First-principles data

| Compound | Symmetry | Method | Result | experiment |
|---|---|---|---|---|
| cubic Sr(NO3)2 | Pa-3 | DFT (PBEsol) | orientation-averaged shear modulus G 13.4 GPa; Young's modulus (isotropic average) 35.5 GPa; orientation-averaged Poisson's ratio 0.330; elastic constant C11 46.0 GPa; elastic constant C12 29.2 GPa; elastic constant C13 29.2 GPa | shear modulus 13.8 GPa (298 K, Hill average of single-crystal elastic constants), Young's modulus 30.9 GPa (293 K, Hill average of single-crystal elastic constants), Poisson's ratio 0.302 (298 K, Hill average of single-crystal elastic constants), C11 42.55 GPa (cubic, single crystal, 293 K), C12 29.21 GPa (cubic, single crystal, 293 K) |
| matlockite-type BaClF | P4/nmm | r2SCAN0 | orientation-averaged shear modulus G 21.5 GPa; Young's modulus (isotropic average) 56.1 GPa; orientation-averaged Poisson's ratio 0.305; elastic constant C11 79.5 GPa; elastic constant C12 26.2 GPa; elastic constant C13 38.0 GPa | C11 71.9 GPa (sound velocities), C12 28.2 GPa (sound velocities), C13 31.9 GPa (sound velocities) |
| RbCaF3 | Pm-3m | revTPSS | orientation-averaged shear modulus G 27.3 GPa; Young's modulus (isotropic average) 69.0 GPa; orientation-averaged Poisson's ratio 0.261; elastic constant C11 106 GPa; elastic constant C12 19.0 GPa; elastic constant C13 19.0 GPa | shear modulus 27.28 GPa (cubic perovskite, 298 K, Hill average of measured single-crystal elastic constants, ultrasonic pulse), Poisson's ratio 0.27 (cubic perovskite, 298 K, Hill average of measured single-crystal elastic constants, ultrasonic pulse) |
| chalcopyrite AgGaSe2 | I-42d | BEEF-vdW | orientation-averaged shear modulus G 15.2 GPa; Young's modulus (isotropic average) 41.0 GPa; orientation-averaged Poisson's ratio 0.348; elastic constant C11 61.0 GPa; elastic constant C12 37.8 GPa; elastic constant C13 38.3 GPa | C11 80.1 GPa (inelastic neutron scattering), C12 51.6 GPa (inelastic neutron scattering), C13 52.6 GPa (inelastic neutron scattering) |
| cubic Bi12GeO20 | I23 | vdW-DF2 | orientation-averaged shear modulus G 26.6 GPa; Young's modulus (isotropic average) 67.5 GPa; orientation-averaged Poisson's ratio 0.269; elastic constant C11 99.4 GPa; elastic constant C12 23.2 GPa; elastic constant C13 23.2 GPa | shear modulus 34.95 GPa (cubic, single crystal, 295 K, Hill average of single-crystal constants, adiabatic, resonance), Young's modulus 82 GPa, Poisson's ratio 0.216 (cubic, single crystal, 295 K, Hill average of single-crystal constants, adiabatic, resonance), C11 128 GPa (single crystal, constant electric field), C12 30.5 GPa (single crystal, 300 K) |
| inverse spinel MgIn2S4 | Imma | r2SCAN+rVV10 | orientation-averaged shear modulus G 28.8 GPa; Young's modulus (isotropic average) 76.8 GPa; orientation-averaged Poisson's ratio 0.334 | - |
| cubic RuO2 (ruthenium oxide) | Pa-3 | r2SCANh | orientation-averaged shear modulus G 160 GPa; Young's modulus (isotropic average) 408 GPa; orientation-averaged Poisson's ratio 0.272; elastic constant C11 468 GPa; elastic constant C12 213 GPa; elastic constant C13 213 GPa | - |
| B2 MgAg | Pm-3m | revPBE+D3 | orientation-averaged shear modulus G 37.1 GPa; Young's modulus (isotropic average) 96.2 GPa; orientation-averaged Poisson's ratio 0.295; elastic constant C11 99.5 GPa; elastic constant C12 67.7 GPa; elastic constant C13 67.7 GPa | C11 83.8 GPa (single crystal, 300 K, ultrasonic pulse-echo), C12 56.35 GPa (single crystal, 300 K, ultrasonic pulse-echo) |
| Cs2AgBiCl6 double perovskite | Fm-3m | rVV10 | orientation-averaged shear modulus G 10.4 GPa; Young's modulus (isotropic average) 28.0 GPa; orientation-averaged Poisson's ratio 0.347; elastic constant C11 52.3 GPa; elastic constant C12 19.6 GPa; elastic constant C13 19.6 GPa | C11 42.8 GPa (single crystal, 293 K, Brillouin light scattering), C12 21.2 GPa (single crystal, 293 K, Brillouin light scattering) |
| marshite (CuI) | - | r2SCAN+D3 | orientation-averaged shear modulus G 15.8 GPa; Young's modulus (isotropic average) 42.5 GPa; orientation-averaged Poisson's ratio 0.349; elastic constant C11 58.8 GPa; elastic constant C12 40.9 GPa; elastic constant C13 40.9 GPa | C11 45.1 GPa (sphalerite), C12 30.7 GPa (sphalerite) |
| cubic Laves phase HfV2 | - | LAK | orientation-averaged shear modulus G 52.1 GPa; Young's modulus (isotropic average) 137 GPa; orientation-averaged Poisson's ratio 0.316; elastic constant C11 194 GPa; elastic constant C12 61.8 GPa; elastic constant C13 106 GPa | Poisson's ratio 0.37 (300 K, ultrasonic), C11 128 GPa (Laves C15, 200 K), C12 102 GPa (Laves C15, 200 K) |
| AlB2-type MgB2 | P6/mmm | BLYP | orientation-averaged shear modulus G 109 GPa; Young's modulus (isotropic average) 260 GPa; orientation-averaged Poisson's ratio 0.194; elastic constant C11 410 GPa; elastic constant C12 55.3 GPa; elastic constant C13 28.1 GPa | shear modulus 115.6 GPa (polycrystal, 295 K, resonant ultrasound spectroscopy), Young's modulus 273.5 GPa (ceramic, resonant ultrasound spectroscopy), Poisson's ratio 0.183 (ceramic, resonant ultrasound spectroscopy) |